First-principles data

compound, case, functional, V/N [Å3/atom], measured
chalcopyrite InCuTe2, -1% isotropic strain within the (110) plane, HSE06, 30, unstrained InCuTe2 (I-42d): volume = 29.33 Å³/atom (diffraction)